With AM05, we obtain for B2Ba2CaO6 in #12 a computed smallest direct gap of 4.229 eV. With GGA-PBEsol, we obtain for a (10-10)-oriented film of GeMnPd (about 10 Å thick, with Ni for the outermost Pd) a work function of 4.55 eV. With rSCAN, we obtain for a (100)-oriented film of NiSi2Ti (about 8 Å thick (on the ordered crystal's own axes)) a work function of 4.43 eV. With GGA-PBEsol, we obtain for a zinc substitutional on silver in chalcopyrite silver gallium telluride (1 in 8) a substitution energy of 0.30 eV. Calculations on ordered In0.5Al0.5Sb0.5As0.5 in #156 with GGA-PBE yield a lattice constant a of 4.379 Å, a lattice constant c of 7.180 Å, a density of 4.715 g/cm³, a mean distance to the nearest neighbour of 2.589 Å and a shortest distance between two atoms of 2.491 Å. With GGA-PBEsol, we obtain for ordered Hf0.25Zr0.5Ti0.25O2 in #38 (remark: doubtful: the cell and its end members may not have kept one structure) an energy of mixing from HfZr3O8 and HfTi3O8 in the Amm2 structure of 27.12 meV/atom. Calculations on a sheet of Mo4Se5S3 in Cm (1 layer) with PBE+D3(BJ) yield a cleavage energy of 0.53 J/m². Calculations on ordered ZnS0.6Te0.4 (100) in #5 (4.5 Å film) with GGA-PBE (remark: doubtful: it includes the strain energy of another functional's geometry) yield a surface energy of 0.56 J/m². Calculations on a two-dimensional crystal of tungsten ditelluride in #31 (2 layers) with r2SCAN+D3(BJ) yield a work function of 4.62 eV. In experiments on WTe2 (Pmn21), the work function is 4.9 eV ((001) face, laser ARPES). Calculations on Ti2Se2STe in P3m1 with rev-vdW-DF2 (remark: doubtful: it includes the strain energy of another functional's geometry) yield a formation energy of -0.98 eV per atom. With WC, we obtain for GePb (110) in #216 (9.1 Å film) (remark: doubtful) a density of states within about 0.2 eV of the Fermi level of 0.203 states/eV per atom. With HSE, we obtain for ordered Ba0.5Sr0.5Si2 (110) in #20 (20.0 Å film) a computed band gap of 0.28 eV.